compound; symmetry; system; experiment; method; remark; result
Ir12Co2Ru; I4/m; -; -; DFT (r2SCAN); -; "density 20.16 g/cm³; mean distance to the nearest neighbour 2.680 Å; lattice constant a 6.027 Å; lattice constant c 11.46 Å; mean distance from Co to its 12 nearest neighbours 2.691 Å; mean distance from Ru to its 12 nearest neighbours 2.698 Å"
Co3CuAl4 (110) surface; P4/mmm; 8.0 Å slab; -; MACE-MPA-0 (machine-learned potential); -; surface energy 1.78 J/m²
Hg3CdSe2Te2; Cm; -; -; DFT (r2SCAN); -; "lattice constant a 7.813 Å; lattice constant b 4.512 Å; lattice constant c 14.94 Å; density 7.218 g/cm³; mean distance to the nearest neighbour 2.722 Å; mean distance from Se to its 4 nearest neighbours 2.710 Å"
HfSn2GeO8; P-4m2; -; -; DD-PBE0; -; "calculated widest gap near the Fermi level 3.985 eV; calculated gap between filled and empty levels 3.985 eV"
cubic barium zirconate; Pm-3m; -; band gap = 5.0 eV (perovskite, powder, optical spectroscopy); hybrid DFT (HSE06); -; "calculated widest gap near the Fermi level 4.716 eV; calculated gap between filled and empty levels 4.716 eV"
Fe3Pt; P63/mmc; (0001) surface, 19.2 Å film; -; DFT (PBEsol); -; surface energy 2.18 J/m²
VNi; P4/nmm; neutral Ni on the vanadium site, nickel-rich, 32 atoms/cell; -; DFT (r2SCAN); -; defect formation energy 0.48 eV
Ni8B3C; P422; -; -; DFT (r2SCAN); -; "density 8.368 g/cm³; mean distance to the nearest neighbour 2.093 Å; lattice constant a 4.888 Å; lattice constant c 4.270 Å; mean distance from B to its 10 nearest neighbours 2.113 Å; mean distance from C to its 10 nearest neighbours 2.097 Å"
BaZn2Si2 (100) surface; I4/mmm; 8.9 Å slab; -; DFT (LDA); -; work function 3.39 eV
orthorhombic CaZrO3; Pnma; (001) surface, 5.6 Å film; -; rigid-ion Morse (force field); -; surface energy 1.90 J/m²
WIr2Rh; Amm2; neutral W vacancy (site 2 of 2), 32-atom cell; -; DFT (r2SCAN); -; density of states within about 0.4 eV of the Fermi level 0.564 states/eV per atom
LaCuAuGe2; I-4m2; -; -; hybrid DFT (HSE06); doubtful: it includes the strain energy of another functional's geometry; energy of formation -0.65 eV per atom
orthorhombic copper germanate; -; atomically thin sheet, 2-layer slab; bulk CuGeO3 (Pmma): optical gap = 3.5 eV (roughly, at an unstated temperature, from the absorption edge); r2SCAN+D3(BJ); not the ground state; calculated band gap 0.96 eV
Li3SmBi2; P-3m1; -; a = 4.64, c = 7.362 Å (200 K, diffraction); DFT (PBEsol); -; "lattice constant a 4.681 Å; lattice constant c 7.304 Å; density 7.057 g/cm³; mean distance to the nearest neighbour 2.895 Å; shortest distance between two atoms 2.796 Å"
Cs2TlSb (100) surface; Imm2; 9.2 Å slab; -; DFT (PBEsol); -; ionization potential 1.95 eV
SrMn2Si2; Fmmm; -; -; AM05; -; "density of states within about 0.4 eV of the Fermi level 0.665 states/eV per atom; spin polarisation near the Fermi level -31.44 %; largest spin moment on one atom 1.895 μB"
LaNbO4 (lanthanum niobate); I4_1/a; Re substituting for Nb, 1/8 substitution; undoped LaNbO4 (monoclinic fergusonite, C2/c): band gap = 4.35 eV (powder, UV-vis diffuse reflectance); DD-RSH-CAM; doubtful; calculated widest gap near the Fermi level 4.074 eV
ZrTeS4; C2/m; sheet, 1 layer; -; HSE06+BSE; -; "binding energy of the lowest direct exciton 0.479 eV; energy of the lowest bright exciton 1.328 eV"
CaPtP (11-20) surface; P-6m2; 16.1 Å slab; -; vdW-DF; -; work function 3.55 eV
NaLi3Mn2Br4Cl4; Pm; -; -; DFT (r2SCAN); -; "shear modulus (Hill average) 13.50 GPa; Young's modulus (Hill average) 33.77 GPa; largest spin moment on one atom 4.578 μB; energy of mixing from Li2MnBr2Cl2 and Na2MnBr2Cl2 in the Pmm2 structure -0.402 meV/atom; Poisson's ratio (Hill average) 0.251; longitudinal speed of sound in a polycrystal 3.568 km/s"
Ti2V2Ir (110) surface; I4/mmm; 8.6 Å slab; -; BLYP; -; density of states within about 0.2 eV of the Fermi level 1.032 states/eV per atom
ScAl2Si (100) surface; I-4m2; 7.7 Å slab; -; HISS; -; density of states within about 0.2 eV of the Fermi level 0.380 states/eV per atom
LiSc2NbN4; Fmm2; neutral N vacancy (next to 2 Li, 2 Nb and 2 Sc), 32-atom cell; -; DFT (r2SCAN); -; "mean outward shift of the defect site's first shell of neighbours 0.173 Å; largest shift of a host atom 0.449 Å"
Rb3K2LiBi2; R-3m; -; -; hybrid DFT (HSE06); -; "lattice constant a 6.243 Å; lattice constant c 30.03 Å; density 3.734 g/cm³; mean distance to the nearest neighbour 3.365 Å; mean distance from Rb to its 14 nearest neighbours 4.085 Å"